With DFT (r2SCAN), we obtain for the (0 1 0) surface of Nb2Se3 (space group P2_1/m) (6.9 Å thick film) (remark: doubtful: it includes the strain energy of another functional's geometry) an E_surf of 0.8 J m-2. With DFT (PBE), we obtain for the (0 1 0) surface of PtPdGeSi (space group P2_1/m) (5.4 Å thick film) a work function Φ of 4.6 eV. Calculations on cubic AlAs with PBE+D3 yield a calculated E_g of 1.5 eV. Experiment gives it a band gap of 2.16 eV. Calculations on the (11-20) surface of SnGe3 (space group R3m) (8.5 Å film, hydrogen-capped) with DFT-LDA yield a valence band maximum below the vacuum level of 4.5 eV. Calculations on the (1 0 0) surface of InGa2Al2Sb5 (space group Imm2) (4.5 Å thick film) with DFT (PBE) yield an electron affinity χ of 3.8 eV. With DFT (PBEsol), we obtain for Pd substituting for Ni in Heusler MnNi2Sb (space group Fm-3m) (1 in 16) a ΔE_sub of -0.1 eV. Calculations on the (1 0 0) surface of CsRbSe (space group P4/nmm) (5.7 Å thick film) with DFT (PBEsol) yield an electron affinity χ of 1.4 eV. With DFT-LDA, we obtain for the (10-10) surface of epsilon-TiO (15.6 Å thick film) an E_surf of 2.4 J m-2. Calculations on the (1 0 0) surface of InCu3O2 (space group P2) (4.6 Å thick film) with DFT (PBE) yield a calculated smallest direct gap of 0.902 eV. With DFT (PBEsol), we obtain for Mg2Sc (space group P6_3/mmc) a V/N of 23 A^3/atom. With DFT (PBEsol), we obtain for spinel CdGa2O4 a unit cell dimension a of 8.637 Å, a ρ of 6.513 g/cc, a mean nearest-neighbour distance of 2.034 Å and a mean Cd–neighbor distance (4 nearest neighbors) of 2.139 Å. In experiments on CdGa2O4 (Fd-3m), a = 8.57 Å (spinel) and the density is 6.62 g/cm³ (spinel, X-ray density). With DFT (PBE), we obtain for manganese replacing nickel (next to 12 Ni) in Fe2Ni3 (space group R-3m) (with 4.76% manganese) a unit cell dimension a of 2.514 Å, a lattice parameter c of 31.06 Å, an average of the 12 shortest interatomic distances from the doping site of 2.530 Å and a relative change in mean atomic volume of 0.581 %.